Benchmark for BC18O2F15 (P-1)

Volume. Calculations give 11.77 Å³/atom with r2SCAN+rVV10. Measurements give 12.77 Å³/atom (203 K, diffraction).